Computed values

Formula  Symmetry  Case  Functional  Remark  Ionisation energy [eV]  measured
Mo4S5Se2Te  -  two-dimensional crystal  r²SCAN+rVV10  doubtful  5.54  -
monoclinic Sc2S3  C2/c  (010) surface plane, film thickness 21.7 Å  N12  -  5.53  -
orthorhombic SnCu2S3  Fdd2  (010) surface plane, film thickness 11.4 Å  DFT (PBEsol)  -  4.92  SnCu2S3 (Cc): ionisation energy 5.18 eV (powder, photoemission yield spectroscopy)
CsBH4  -  (001) film, about 14 Å thick (on the ordered crystal's own axes), with F for the outermost H  BLYP  -  5.99  -
rhombohedral CuCs5Sb2  R-3m  (10-10) surface plane, film thickness 9.2 Å  DFT (r2SCAN)  -  1.60  -
rhombohedral TlLuS2  R-3m  (11-20) surface plane, film thickness 3.9 Å  GAM  -  5.60  -
monoclinic Zr2Hf3S4Se6  Cm  two-dimensional crystal, 2-layer slab  HSE06+D3  doubtful  6.35  -
N2S3Cl2  -  sheet  SCAN+rVV10  doubtful  6.41  -
tetragonal HfBa2O4  I4/mmm  (001) surface plane, film thickness 6.7 Å  DFT (LDA)  -  3.33  -
zircon-type VScO4  -  (110) surface plane, film thickness 12.0 Å  r²SCAN+D3(BJ)-ATM  -  8.09  -
tetragonal SnIn4Te5  I4/mmm  (100) surface plane, film thickness 4.4 Å  optB88-vdW  -  5.07  -
rhombohedral CoLa2Si  R3m  (11-20) surface plane, film thickness 8.1 Å  DFT (LDA)  -  3.22  -
monoclinic HfBi2FeO6  P21/c  (010) surface plane, film thickness 9.0 Å  DFT (PBEsol)  -  4.04  -
monoclinic ordered Hf0.8Zr0.2Se2  C2/m  two-dimensional crystal, 2-layer slab  MS2  -  5.80  -
tetragonal CaRbCl3  P4/mbm  (101) surface plane, film thickness 6.5 Å  hybrid DFT (HSE06)  -  6.81  -
trigonal SrSiV2O8  P-3  (10-10) surface plane, film thickness 4.6 Å  WC  -  7.29  -
BaO  -  film with its surfaces parallel to the (10-10) planes, thickness ~8 Å, Sr replacing the outermost Ba atoms  hybrid DFT (HSE06)  -  3.94  -
Rb2NaLaF6  I4/m  (100) surface, 12.7 Å film  hybrid DFT (HSE06)  -  7.81  -
monoclinic AlBN2  Pc  (010) surface plane, film thickness 16.9 Å  DFT (r2SCAN)  -  5.12  -
monoclinic Ga2BP3  Cm  (010) surface plane, film thickness 10.9 Å  DFT (r2SCAN)  -  5.41  -
cubic KSbF6  Fm-3m  (001) surface plane, film thickness 9.0 Å  DFT (PBEsol)  -  9.73  -
trigonal WMnBaO6  P312  (11-20) surface plane, film thickness 5.1 Å  hybrid DFT (HSE06)  -  7.76  -
pyrite-type GeN2  -  (001) surface plane, film thickness 7.0 Å  hybrid DFT (HSE06)  -  5.47  -
trigonal FeC6Sn2N6  P-3  two-dimensional crystal, layer number N = 1  HSE06+D3  -  6.46  -